Mn₅Ni₈Sn₃ (R-3m) / DFT (r2SCAN) / incompressibility: 150 GPa
ScInS₃ (C2/m), (100) face / r2SCAN+rVV10 / surface energy σ: 0.50 J/m^2
half-Heusler ScPtSb / r2SCAN+rVV10 / net spin moment: 0.00 μ_B/atom
Sn16O31S (Fmm2) / r2SCANh / calculated band gap E_g: 1.95 eV
Sr₂Ti₃O₈ (C2/m), Al-on-Ti substitution (AlTi) / derived from HSE06, and from the study of a defect (r2SCAN, against HSE06's band edges) / distance from the dopant's acceptor transition level to the nearer of the VBM and CBM: 1.17 eV
rock-salt CaPo, (100) face / DFT (r2SCAN) / ionization energy: 4.67 eV
BiGaO₃ (R3c), (11-20) face / r2SCAN+rVV10 / surface energy σ: 1.34 J/m^2
MgInAlTe₄ (I-4), face: (1 1 2) / r2SCAN+rVV10, with faces that a learned potential relaxed and DFT didn't / formation energy of a 5 nm nanoparticle from MLIP-relaxed slabs (no DFT relaxation): -0.495 eV/atom
Zr5Ge2Te2 (Cmce) / r2SCAN+rVV10, for its lowest face / γ_s: 0.66 J/m^2 / work function: 3.88 eV
CoSn₁₅Te₁₆ (P1), (010) face / r2SCAN+rVV10 / surface energy σ: 0.41 J/m^2
CuGe₂As₃ (Cc) / hybrid DFT (HSE06) / calculated smallest valence-to-conduction band separation at the same k-point: 0.12 eV / bandgap calculated with spin–orbit coupling (SOC): 0.00 eV
MgRh3 (Imm2), (121) surface / DFT (r2SCAN) / surface energy σ: 2.00 J/m^2
GdGaO3 (Pnma) / DFT (r2SCAN) / E_form: -2.94 eV/atom
half-Heusler LiZnP / DFT (r2SCAN) / hydrogenic donor binding energy: 24.7 meV / effective donor Bohr radius a_D: 20.3 angstrom / effective static dielectric constant seen by a point charge: 14.2
NaErP₂S₆ (P-1) / the study of doping limits (r2SCAN, against HSE06's band edges) / E_C − E_F at the n-type doping limit: 1.46 eV / lowest Fermi level attainable by p-type doping, referenced to the VBM: 0.48 eV
ZnAl₂Se₄ (I-4) / hybrid DFT (HSE06) / calculated band gap E_g: 3.31 eV; vs experimental value: band gap = 3.52 eV (13 K, optical energy gap)
Hf3SnO8 (P1) / HSEsol / V/N: 11.4 Å3/atom
KLiS (P4/nmm) / r2SCAN+rVV10 / E_form: -1.44 eV/atom
K3In4Bi4 (Immm) / r2SCAN+rVV10 / net spin moment: 0.00 μ_B/atom
RbNaSe₂O₇ (P-1) / DD-r2SCANH with spin-orbit coupling / calculated band gap E_g: 8.02 eV
ZnSnBi2 (I-42d), (102) surface / DFT (r2SCAN) / surface energy σ: 0.44 J/m^2
ZnZrNb2O8 (P2) / DFT (r2SCAN) / V/N: 11.7 Å3/atom
Cs₃PdBr₅ (P4/mbm) / r2SCAN+rVV10 / E_form: -1.51 eV/atom
Zr6Ti4Al3Sb3 (P-62m) / DFT (r2SCAN) / shear modulus of elasticity: 67 GPa / elastic modulus: 169 GPa
AgMo₇Se₁₆ (Cm) / hybrid DFT (HSE06) / calculated band gap E_g: 0.64 eV
K₂S (P6₃/mmc) / r2SCAN+rVV10 / net spin moment: 0.00 μ_B/atom
Mg2Ga2Te2S3 (P-3m1), scheme: MBD-FI, parts: layers / HSE06+TS (on r2SCAN+rVV10's structures) / exfoliation energy from HSE06 with the Tkatchenko–Scheffler correction: 20.2 meV/Å^2
CrSnO₂ (R-3m), (01-12) face / DFT (r2SCAN) / vacuum work function: 3.81 eV
ordered Mg₀.₂₅Cd₀.₂₅Zn₀.₅Se (I-42m) / r2SCAN+rVV10 / minimum eigenvalue of the hole effective-mass tensor: 0.78 m_0 / hole effective mass in the heaviest direction: 0.87 m_0 / abs(E_v↑ − E_v↓): 0.00 eV / splitting between the top two valence bands at the VBM: 0.00 eV
Mg₂CdTeSe₂ (P6₃mc) / r2SCAN+rVV10 / D_calc: 4.28 g/cm³ / decomposition energy (negative if stable): 61 meV per atom / cohesive energy: 3.24 eV/atom
MgZn₂S₃ (Cmc2₁) / r2SCANh / calculated band gap E_g: 3.90 eV
AlTaO₄ (Cmmm) / DFT (r2SCAN) / E_form: -3.15 eV/atom